Simulation summary

Task: estimate the PBEsol+D3(BJ) result for SrCO<sub>3</sub> in R3m (-1% [1-100] uniaxial strain).
Answer: average volume per atom 12.0 Å3/atom
Experimentally, unstrained SrCO3 (Pnma) has a volume of 12.76 Å³/atom (diffraction).

Q: What does GGA-PBEsol give for Sr<sub>2</sub>AuO<sub>2</sub>Br in R-3m?
A: The average volume per atom is 22.6 Å3/atom.

Task: estimate the LDA result for La<sub>3</sub>YO<sub>4</sub>Br<sub>2</sub>I<sub>2</sub> in I4mm.
Answer: average volume per atom 21.8 Å3/atom

Q: What does GGA-PBEsol give for RuB in Immm?
A: The average volume per atom is 10.1 Å3/atom.

Task: estimate the GGA-PBEsol result for LaNiGa in P-6m2.
Answer: average volume per atom 20.5 Å3/atom
Measurements on LaNiGa (P21/c) find a volume of 20.64 Å³/atom (diffraction).

Task: estimate the GGA-PBEsol result for Zr<sub>2</sub>Se in P-3m1.
Answer: average volume per atom 21.3 Å3/atom
When Zr2Se (Pnnm) is measured, the volume is 19.91 Å³/atom (diffraction).

Task: estimate the PET-OMAD-S (machine-learned potential) result for rock salt CaSe in Fm-3m.
Answer: average volume per atom 25.3 Å3/atom

Task: estimate the SOGGA11 result for Y<sub>2</sub>ScPt<sub>6</sub>Pd<sub>3</sub> in C2/m (+1.5% equibiaxial strain in (010)).
Answer: average volume per atom 17.1 Å3/atom